Computed values

[PET-OMAD-S (machine-learned potential)] CGe3Si3Sn in Cm, No. 8: volume = 19.3 Å3/atom
[DFT (PBEsol)] MgSiO3 in Ibam: volume = 14.1 Å3/atom; vs measured: MgSiO3 (Pbca): volume 10.41 Å³/atom (diffraction)
[AM05] AuCuZr2 in P4/mmm, No. 123: volume = 18.1 Å3/atom
[r2SCAN meta-GGA] AlAs2In2Sb in Cm, No. 8: volume = 28.5 Å3/atom
[DFT (PBEsol)] Ge2S3SeSn2 in Cm, No. 8, (001)-plane biaxial strain: +1%: volume = 22.7 Å3/atom
[r2SCAN meta-GGA] BCuO2 in C2/m, No. 12: volume = 10.8 Å3/atom
[r2SCAN meta-GGA] Sn3Mg3Se5Te in P3m1: volume = 32.7 Å3/atom
[vdW-DF2] MoRuV2 in Fm-3m, No. 225: volume = 14.9 Å3/atom
[PET-MAD-S 1.6 (machine-learned potential)] Ag2Cs2S4Ti in C222, No. 21: volume = 28.2 Å3/atom; vs measured: Ag2Cs2S4Ti (P42/mcm): volume 27.35 Å³/atom (153 K, diffraction)
[r2SCAN meta-GGA] Ag2GeHgSe2Te2 in Fmm2, No. 42, +3% [100] uniaxial strain: volume = 29.7 Å3/atom
[DFT-LDA] B2 NiAl in Pm-3m, -1% uniaxial strain along [110]: volume = 11.4 Å3/atom; vs measured: unstrained NiAl (Pm-3m): volume 11.96 Å³/atom (diffraction)
[r2SCAN meta-GGA] Mg4PbSe3Te2 in Cm, No. 8: volume = 31.1 Å3/atom